First-principles data

Calculations on In₂AuCoSb₂(112̄0) (R3̄m, #166) (4.4 Å thick layer) with r2SCAN+rVV10 yield a work function of 4.4 eV.
Calculations on a neutral O interstitial in BaPtBiO₆ (P312, #149) (27-atom simulation cell) with WC yield a density of states within about 0.4 eV of the Fermi level of 0.572 states/eV per atom.
With HSE06, we obtain for PbSe(112̄0) (P6₃/mmc, #194) (8.4 Å thick layer) (remark: doubtful: it includes the strain energy of another functional's geometry) a surface energy of 0.3 J/m2.
With MACE-MPA-0 (machine-learned potential), we obtain for Ag7Cu2 (P-1) (remark: doubtful: it relaxed to a cell whose proportions differ from the given one's by over 8%) an energy of formation of 0.1 eV/atom.
Calculations on TiNb(110) (P4/mmm, #123) (14.5 Å thick layer) with r2SCAN+SOC yield a work function of 4.7 eV.
Calculations on Sr₄Li₃AgTe₄F₄ (I4̄2m, #121) with vdW-DF-cx (remark: doubtful: it includes the strain energy of another functional's geometry) yield an energy of formation of -2.4 eV/atom.
Calculations on HgZnS2 (Pna21) with EV93 yield a theoretical band gap of 1.3 eV.
With HSE06, we obtain for Sr substituting for Ba in BaMg₂AuAg (I4mm, #107) (1-in-5 replacement) a substitution energy of 0.0 eV.
With r2SCAN, we obtain for PtSbSe(010) (Pmn2₁, #31) (15.5 Å thick layer) a density of states within about 0.2 eV of the Fermi level of 0.474 states/eV per atom.
Calculations on TiIrGe(001) (Pnma, #62) (3.7 Å thick layer) with mBEEF yield a work function of 3.8 eV.
With PBEsol, we obtain for a neutral Al vacancy in TiGaAl (I41/amd) (24-atom cell) a density of states within about 0.4 eV of the Fermi level of 0.511 states/eV per atom.
With HSE06, we obtain for Rb₂SrZn₂Se₃S (Cm, #8) a theoretical band gap of 2.6 eV.
Calculations on S substituting for Se (site 1 of 2) in Nb2MoSe2Te4 (P3m1) (1 in 8) with r2SCAN+rVV10 (remark: doubtful: the cells may differ in a second way, such as a distortion that only some of them made, so their differences needn't come from the stated change) yield a substitution energy of -0.2 eV.
Calculations on a (10-10) film of Sr6RhSb2 (about 8 Å thick (on the ordered crystal's own axes), with Ca for the outermost Sr) with HISS+SOC yield a density of states within about 0.2 eV of the Fermi level of 0.449 states/eV per atom.
Calculations on Sb₄P₃Se (Pm, #6) with HSE06 (remark: doubtful: it relaxed to a cell whose proportions differ from the given one's by over 8%) yield a theoretical band gap of 0.0 eV.
Calculations on ZnP₂(010) (Pna2₁, #33) (10.2 Å thick layer) with r2SCAN yield a theoretical band gap of 0.0 eV. In experiments on bulk ZnP2 (P41212), the band gap is 2.14 eV (300 K, indirect absorption edge).
With PBEsol, we obtain for TiNi₃Zn₂(101̄0) (P3̄m1, #164) (3.5 Å thick layer) a density of states within about 0.2 eV of the Fermi level of 0.557 states/eV per atom.
Calculations on a neutral Te-on-Pb antisite (site 7 of 7) in Pb₇S₅SeTe (Imm2, #44) (28-atom simulation cell) with HSE06 yield a theoretical widest gap near the Fermi level of 0.662 eV, a theoretical gap between filled and empty levels of 0.662 eV, a net spin moment of the cell of 0.000 μB and a largest spin moment on one atom of 0.000 μB.
With mBEEF, we obtain for a neutral Pt vacancy in La₃Pt₂NiZn₃ (P6̄2m, #189) (27-atom supercell, elemental reference states) (remark: doubtful: it includes the strain energy of another functional's geometry) a defect formation energy of 2.1 eV.
Calculations on a neutral Se-on-Ag antisite in a sheet of AgSeO₃ (20-atom simulation cell) with HISS yield a density of states within about 0.4 eV of the Fermi level of 0.132 states/eV per atom.
With r2SCAN, we obtain for Pt₃Ge₂Si₂ (C2/m, #12) an energy of formation of -0.5 eV/atom.
Calculations on YZr₃Cu₂ (P4mm, #99) with BEEF-vdW yield a volume of 21 Å³/atom.
With r2SCAN, we obtain for SrHf₃N₄ (P6₃/mmc, #194) a density of states within about 0.4 eV of the Fermi level of 0.240 states/eV per atom.
With HISS, we obtain for Ta₅Nb₂Ni₆(101̄1) (R3̄m, #166) (12.5 Å thick layer) (remark: doubtful: it includes the strain energy of another functional's geometry) a surface energy of 3.0 J/m2.
Calculations on zinc-blende MgSe (F-43m) with HSE06 yield a lattice constant a of 5.954 Å, a density of 3.251 g/cm³, a mean distance to the nearest neighbour of 2.578 Å and a mean distance from Mg to its 4 nearest neighbours of 2.578 Å. Measurements on MgSe (phase not stated) find a density of 4.21 g/cm³.
With PET-OMat-S (machine-learned potential), we obtain for Fe₅CoNi₄ (P4/mmm, #123) (remark: without LO-TO splitting) a top optical phonon of 287 cm-1.
Calculations on TiNbMnRu(110) (P4mm, #99) (19.3 Å thick layer) with LDA yield a density of states within about 0.2 eV of the Fermi level of 0.548 states/eV per atom.
Calculations on CrW₅Pt₂ (P4̄m2, #115) with PBEsol yield a density of 18.78 g/cm³, a mean distance to the nearest neighbour of 2.523 Å, a lattice constant a of 4.960 Å, a lattice constant c of 4.891 Å, a mean distance from Cr to its 14 nearest neighbours of 2.865 Å and a mean distance from W to its 14 nearest neighbours of 2.870 Å.
Calculations on Cu substituting for Ni in Y₃Pt₂Ni (P4/mmm, #123) (x_Cu = 11.1%) with r2SCAN+rVV10 (remark: doubtful: the k-mesh, or the interpolation on it, may be too coarse) yield a density of states within about 0.4 eV of the Fermi level of 0.533 states/eV per atom.
Calculations on Li substituting for Si in SiO₂ (P6₃22, #182) (1-in-12 replacement) with r2SCAN yield a substitution energy of 11.1 eV.
With rVV10, we obtain for a neutral B interstitial in VB2F8 (C2/m) (33-atom cell) a net spin moment of the cell of 10 μB and a largest spin moment on one atom of 2.466 μB.
Calculations on Sc substituting for Zr (13-fold site) in Zr₆CoIn₂ (P6̄2m, #189) (1-in-18 replacement) with r2SCAN yield a density of states within about 0.4 eV of the Fermi level of 1.045 states/eV per atom.